Calculated properties

Crystal	Symmetry	Theory	Atomic volume [Å³/atom]	expt.
orthorhombic MgPdZn	No. 63	DFT (r2SCAN)	16.5	-
triclinic Sr8Cr7MoO32	No. 1	DFT (r2SCAN)	14.5	-
BaYZn3GaO7	P63mc	DFT (r2SCAN)	13.8	-
tetragonal TiV8	No. 139	DFT (r2SCAN)	13.9	-
AuTl2Sn3	Cm	DFT (r2SCAN)	28.0	-
cubic Ti6PdGaN2	No. 225	DFT (r2SCAN)	13.7	-
trigonal ErNiGeH	No. 164	DFT (r2SCAN)	14.1	-
Sb8Te9	R-3m	r2SCAN+rVV10	32.7	volume = 31.85 Å³/atom (293 K, diffraction)